DFT results

With HSE06@PBE, we obtain for a sheet of Hf2SnS6 a conduction band minimum below the vacuum level of 5.07 eV.
Calculations on the (11-20) facet of trigonal InGaAlAs3 (P3m1) (d_slab = 4.2 Å) with DFT (PBE) yield a VBM depth below vacuum of 5.32 eV.
Calculations on As substituting for Ge in Y4Ge3 (I-43d) (16.7% As) with optB86b-vdW yield a DOS near EF (about ±0.4 eV) of 0.621 states/eV per atom.
Calculations on the (100) facet of orthorhombic Mn2HgS3 (Imm2) (d_slab = 6.1 Å) with DFT (PBE) yield a net magnetization of 1.65 μ_B/atom.
Calculations on the (100) facet of monoclinic ZrTiSiGe (P21/m) (d_slab = 9.7 Å) with PW91 (remark: doubtful: it includes the strain energy of another functional's geometry) yield a specific surface energy of 1.82 J/m2.
Calculations on the (110) facet of CuAu-type NaBi (d_slab = 9.6 Å) with r2SCAN+D4 yield a DOS near EF (about ±0.2 eV) of 0.349 states/eV per atom.
Calculations on a neutral vacancy on the P sublattice in monoclinic In2AlPAs2 (Cm) (36-atom supercell, elemental reference states) with DFT (PBE) (remark: doubtful) yield a defect formation enthalpy ΔHf of 2.58 eV.
With DFT (PBEsol), we obtain for the (111) surface of Ni (Fm-3m) (16.2 Å film) a DOS near EF (about ±0.2 eV) of 1.793 states/eV per atom, a spin polarization ratio near the Fermi energy of -80.27 % and a max. atomic spin moment ms of 0.709 μB.
Calculations on the (001) facet of monoclinic HfVO4 (P21/c) (d_slab = 5.1 Å) with DFT (PBEsol) yield a VBM depth below vacuum of 4.52 eV.
Calculations on the (10-10) facet of hexagonal MnSe (P63/mmc) (d_slab = 13.1 Å) with DFT-LDA (remark: not the ground state) yield a workfunction of 5.00 eV.
Calculations on the (11-20) surface of InAlPSb (R3m) (4.3 Å film) with DFT (PBE) yield a specific surface energy of 0.43 J/m2.
Calculations on the (110) facet of tetragonal MnFePtNi (P4mm) (d_slab = 11.4 Å) with rev-vdW-DF2 (remark: doubtful: it includes the strain energy of another functional's geometry) yield a specific surface energy of 2.25 J/m2.
Calculations on a sheet of trigonal WSSe (P-3m1) (5 ML) with PBE0@PBE yield a calculated band gap of 1.89 eV. As measured, WSSe (P3m1) has an optical gap of 1.89 eV (film, 1 layer, 4 K, reflectance contrast and photoluminescence).
Calculations on a substitutional Au impurity at the Mg site (site 3 of 3) in orthorhombic Mg7ZnO8 (Cmmm) (Au doping level: 14.3%) with DFT-LDA yield a calculated largest energy gap near the Fermi level of 0.288 eV and a calculated E_LUMO − E_HOMO of 0.000 eV.
Calculations on the (100) surface of PtNiGeSi (Pmn21) (5.4 Å film) with WC yield a DOS near EF (about ±0.2 eV) of 0.570 states/eV per atom.
Calculations on monoclinic Ta5NbC6 (C2/m) with SevenNet-0 (machine-learned potential) yield a V/N of 11.3 Å³/atom.